How well do first-principles methods describe bismoclite (BiOCl) (P4/nmm)?

Lattice constant a. Calculations give 3.912 Å with DFT-PBE. Measurements give 3.892 Å (tetragonal, powder, XRD), 3.887 Å (bismoclite), 3.891 Å (diffraction) and 3.883 Å (tetragonal).

Lattice constant c. Calculations give 8.012 Å with DFT-PBE. Measurements give 7.347 Å (tetragonal), 7.383 Å (powder) and 7.37 Å (bismoclite).

Formation energy. Calculations give -1.273 eV/atom with DFT-PBE, -1.334 eV/atom with SevenNet-0 (machine-learned potential) and -1.23 eV/atom with DFT-HSE06. In the lab it is -371.1 kJ/mol, or -1.282 eV/atom (formation enthalpy, tetragonal, 298 K), -366.9 kJ/mol, or -1.268 eV/atom (formation enthalpy, 298.15 K), -371 kJ/mol, or -1.28 eV/atom (formation enthalpy, 298 K) and -369.35 kJ/mol, or -1.276 eV/atom (formation enthalpy, 298 K).

Density. Calculations give 7.26 g/cm³ with DFT-HSE06 and 6.92 g/cm³ with DFT-PBE. In the lab it is 7.5 g/cm³ (bismoclite) and 7.72 g/cm³ (288 K).

Volume. Calculations give 21.11 Å³/atom with SevenNet-0 (machine-learned potential), 20.44 Å³/atom with DFT-PBE and 19.86 Å³/atom with DFT-HSE06. In the lab it is 18.49 Å³/atom (293 K, diffraction), 18.59 Å³/atom (diffraction) and 18.52 Å³/atom (diffraction).

Direct gap. Calculations give 4.39 eV with TASK, 2.83 eV with DFT (LDA), 4.19 eV with HSE06@PBE, 3.03 eV with DFT-PBE, 2.93 eV with AM05 and 4.28 eV with DFT-HSE06. In the lab it is 3.5 eV (smallest direct gap, 298 K, optical absorption).

Band gap. Calculations give 3.61 eV with DFT-HSE06, 2.60 eV with DFT-PBE, 3.88 eV with TASK, 3.60 eV with HSE06@PBE, 2.52 eV with AM05, 3.91 eV with DD-RSH-CAM with spin-orbit coupling and 2.46 eV with DFT (LDA). Measurements give 3.44 eV (tetragonal, powder, UV-vis diffuse reflectance) and 3.46 eV (298 K, indirect, optical absorption).